First-principles data

With r2SCAN, we obtain for BaHg2Ga3 [P6/mmm] a B_0 of 46 GPa.
Calculations on ZrTiNbSb [I4/mmm] with r2SCAN yield a B_0 of 127 GPa.
With PET-OMAD-S (machine-learned potential), we obtain for ordered Pb2SnTe2.5Se0.5 [C2/m] a B_0 of 42 GPa.
With MACE-MPA-0 (machine-learned potential), we obtain for Ru3Co2Ni2 [R-3m] a B_0 of 245 GPa.
Calculations on V5Cr [P63/mmc] with SevenNet-0 (machine-learned potential) yield a B_0 of 209 GPa.
Calculations on Ti4Ni3Ag5Al4 [P-43m] with PBEsol yield a B_0 of 147 GPa.
Calculations on ordered Mg0.25Cd0.75S0.25Te0.75 [P3m1] with PET-MAD-S 1.6 (machine-learned potential) yield a B_0 of 41 GPa.
Calculations on LaY2In [I-4m2] with PBEsol yield a B_0 of 48 GPa.
Calculations on ordered W0.25Mo0.75P1.5Sb0.5 [Cm] with r2SCAN yield a B_0 of 159 GPa.
Calculations on Mn2Pd3AgAu5 [Cm] with PET-OMat-S (machine-learned potential) yield a B_0 of 128 GPa.
Calculations on ScBi2S4Cl [C2/m] with PBEsol (remark: doubtful: it relaxed to a cell whose proportions differ from the given one's by over 8%) yield a B_0 of 53 GPa.
Calculations on Ba4Ru3O10 [Cmce] with MACE-MPA-0 (machine-learned potential) yield a B_0 of 88 GPa. Experimentally, it has a bulk modulus of 113.3 GPa (X-ray diffraction to 5.4 GPa).